{"compound": "antifluorite Li2O", "method": "rigid-ion Morse (force field)", "cell volume per atom [Å³ per atom]": 8, "experiment": "volume 8.22 Å³/atom (diffraction)"}
{"compound": "CaHfNP", "space_group": "R3m", "method": "GGA-PBEsol", "density of states within about 0.2 eV of the Fermi energy [states/eV per atom]": 0.161, "Fermi velocity averaged over the Fermi surface [10⁵ m/s]": 5.676}
{"compound": "ZrCu", "space_group": "Pm-3m", "method": "GGA-PBEsol", "remark": "doubtful", "net spin moment [μB/atom]": 0.0}
{"compound": "CGeSi4", "space_group": "P3m1", "method": "PET-MAD-S 1.6 (machine-learned potential)", "remark": "without LO-TO splitting", "highest phonon wavenumber at q = 0 (without LO–TO splitting) [1/cm]": 676}
{"compound": "Ga2AlAs3", "space_group": "P3m1", "method": "GGA-PBEsol", "cell volume per atom [Å³ per atom]": 23}
{"compound": "Si3GeSn2", "space_group": "I-4m2", "system": "at 3 GPa", "method": "SevenNet-0 (machine-learned potential)", "cell volume per atom [Å³ per atom]": 24}
{"compound": "MoW2Se9", "space_group": "Cmmm", "method": "GGA-PBEsol", "density of states within about 0.4 eV of the Fermi energy [states/eV per atom]": 0.776}
{"compound": "InScO3", "space_group": "P63/mmc", "method": "MACE-MPA-0 (machine-learned potential)", "cell volume per atom [Å³ per atom]": 13}
{"compound": "CdCoSe2", "space_group": "R3m", "method": "optB88-vdW", "formation enthalpy [eV per atom]": -0.2}
{"compound": "Mg3SiGe2N6", "space_group": "C2/m", "method": "GGA-PBEsol", "remark": "doubtful", "electron band mass [m0]": 0.43}
{"compound": "NaTl2Bi", "space_group": "Fm-3m", "method": "LAK", "cell volume per atom [Å³ per atom]": 34}
{"compound": "LuCdAlC2", "space_group": "P-4m2", "method": "PET-OMAD-S (machine-learned potential)", "cell volume per atom [Å³ per atom]": 16}
{"compound": "Pb3Se2Te", "space_group": "C2/m", "system": "Immm order", "method": "r²SCAN", "cell volume per atom [Å³ per atom]": 31}
{"compound": "Ti3V3Al2C4", "space_group": "P3m1", "method": "r²SCAN", "formation enthalpy [eV per atom]": -0.8}
{"compound": "NbMoSe4", "space_group": "P-6m2", "method": "r²SCAN+rVV10", "density of states within about 0.2 eV of the Fermi energy [states/eV per atom]": 0.441}
{"compound": "Ba2RuNbO6", "space_group": "Fm-3m", "method": "GGA-PBE", "cell volume per atom [Å³ per atom]": 14}
{"compound": "ZrNb3", "space_group": "Cmmm", "method": "GGA-PBE", "density of states within about 0.2 eV of the Fermi energy [states/eV per atom]": 1.596, "Fermi velocity averaged over the Fermi surface [10⁵ m/s]": 3.583}
{"compound": "Ga2ScN3", "space_group": "P63mc", "method": "GGA-PBE", "electron band mass [m0]": 0.21}
{"compound": "Ti2MoNbRu4", "space_group": "Pmmm", "system": "-3.6% biaxial strain in the (100) plane, other dimensions held", "method": "WC", "density of states within about 0.2 eV of the Fermi energy [states/eV per atom]": 0.791}
{"compound": "TaZn2", "space_group": "Fd-3m", "system": "on the lattice of MgZn2", "method": "r²SCAN", "softest optical mode frequency at q = 0 (negative if unstable) [1/cm]": 80.97}
{"compound": "In2VCS", "space_group": "P-6m2", "method": "BLYP", "net spin moment [μB/atom]": 0.2}
{"compound": "Cu3Se2", "space_group": "P4mm", "method": "GGA-PBEsol", "lattice parameter along the a axis [angstrom]": 3.780, "c-axis length [angstrom]": 5.671, "theoretical density [g/cm³]": 7.143, "mean nearest-neighbor separation [angstrom]": 2.428, "experiment": "Cu3Se2 (umangite, tetragonal, P-421m): density 6.604 g/cm³ (298 K, natural mineral)"}
{"compound": "K2CdZnP2", "space_group": "P-6m2", "method": "GGA-PBEsol", "remark": "without LO-TO splitting", "highest phonon wavenumber at q = 0 (without LO–TO splitting) [1/cm]": 329}
{"compound": "WReSe2Te2", "space_group": "P-6m2", "method": "rev-vdW-DF2", "density of states within about 0.2 eV of the Fermi energy [states/eV per atom]": 0.433}